DFT results

Within HSE06, Al3AsInSb3 (#160) is found to have a calculated band gap of 1.13 eV.

Within HSE06, Al3Ni2Pt (#65) is found to have a calculated band gap of 0.00 eV.

F4PTl (#5) was studied in HSE06, where its calculated band gap equals 5.26 eV.

Within HSE06, ordered Zr0.5Ti0.5V5 (#12) is found to have a calculated band gap of 0.00 eV.

Within optB86b-vdW, AlCo5Ta2 (#21) (+2.4% strain along the [100] axis, no transverse cell relaxation) is found to have a calculated band gap of 0.00 eV.

When GaTaO4 (P2/c) is measured, the band gap is 4.61 eV (powder, diffuse reflectance). Within B3LYP, wolframite-type GaTaO4 (P2/c) is found to have a calculated band gap of 5.38 eV.

brownmillerite In2O5Sr2 (-1.2% (100) biaxial strain) was studied in DD-PBE0, where its calculated band gap equals 3.06 eV.

Ag3AuCsP2Rb (#8) was studied in PBEsol, where its calculated band gap equals 0.80 eV.

Within HSE06, PtS3Se5V3 (#156) (in the Sn3PtS3Se5 lattice) is found to have a calculated band gap of 0.00 eV.

Experimentally, In0.75Al0.25P (alloy, P63mc) has a band gap of 2.05 eV (nanostructure, 300 K, cathodoluminescence). Within HISS+SOC, ordered In0.75Al0.25P (#156) is found to have a calculated band gap of 2.36 eV.

Within HSEsol+SOC, Mo3Nb5 (#123) is found to have a calculated band gap of 0.00 eV.

Experiment gives GaP0.2As0.8 (alloy, F-43m) a band gap of 1.67 eV (polycrystal, 1e+17 carriers per cm³, 300 K, direct, electroreflectance). Within PBE0, ordered GaP0.2As0.8 (#82) (in the In5PAs4 lattice) is found to have a calculated band gap of 0.42 eV.

Within r2SCAN, AgCdCuS4Sn (#82) is found to have a calculated band gap of 0.33 eV.

Pt5SiSn (#123) was studied in HISS, where its calculated band gap equals 0.00 eV.

Within N12, ordered Ge1.5Si1.5C (#25) (external pressure of 6 GPa) is found to have a calculated band gap of 0.00 eV.

In the lab, CaSe (NaCl type, Fm-3m) shows a band gap of 3.85 eV (single crystal, 2 K, indirect, X conduction band to Gamma valence band). CaSe (#194) was studied in HSE03, where its calculated band gap equals 3.24 eV.

Within HSE06, K4HClBr2 (P2/m) is found to have a calculated band gap of 4.83 eV.

Within M06-SX, ScGaAlN3 (P3m1) (+1% uniaxial strain along [1-100], other dimensions held) is found to have a calculated band gap of 2.84 eV.

Within N12, Ag3AuInSn (P3m1) is found to have a calculated band gap of 0.00 eV.

BiCsF6Pb (#149) was studied in r²SCAN+D3(BJ), where its calculated band gap equals 3.85 eV.

α-Pt2Si ([110]–[001] shear strain: +1.8%) was studied in r²SCAN+SOC, where its calculated band gap equals 0.00 eV.

rock-salt BaTe (Fm-3m) was studied in HSE06@PBE, where its calculated band gap equals 2.16 eV.

Measurements on unstrained GaN (hexagonal, P63mc) find a band gap of 3.4 eV. Within PBE0, GaN (+3% (10-10) biaxial strain) is found to have a calculated band gap of 3.37 eV.

Within DD-r²SCANH, MgZn4SSe4 (I-4m2) is found to have a calculated band gap of 3.22 eV.

AuCoPdSn2 (#156) was studied in r²SCAN+rVV10, where its calculated band gap equals 0.00 eV.

Experiment gives Cu2GaInS2Se2 (alloy, I-42d) a band gap of 1.56 eV (nanostructure, 295 K, optical absorption). Within M08-HX, Cu2GaInS2Se2 (#42) is found to have a calculated band gap of 3.71 eV.

AgInTe3Zn (#1) was studied in r2SCAN, where its calculated band gap equals 0.54 eV.

Within r²SCAN+D3(BJ), Pt2S3Se3Ti (#156) (in the HfPt2S3Se3 lattice) (remark: doubtful: the gap is so narrow that the bands may be crossed or inverted) is found to have a calculated band gap of 0.14 eV.

AuInNiSn (#156) (-0.75% (11-20) biaxial strain) was studied in HSE06, where its calculated band gap equals 0.00 eV.

In the lab, Zn2TiO4 (cubic inverse spinel, Fd-3m) shows an optical gap of 3.56 eV (direct Tauc plot, phase assigned within multiphase powder, diffuse reflectance Tauc plot). Within DD-RSH-CAM, Zn2TiO4 (C2/m) is found to have a calculated band gap of 5.17 eV.

Experiment gives unstrained TiO2 (anatase, I41/amd) a band gap of 3.2 eV (bulk). Within GLLB-SC, anatase TiO2 (I41/amd) (+0.8% uniaxial strain along [001]) is found to have a calculated band gap of 4.33 eV.

Ba3Cr2S6 (#139) was studied in HSE06 (remark: doubtful), where its calculated band gap equals 0.38 eV.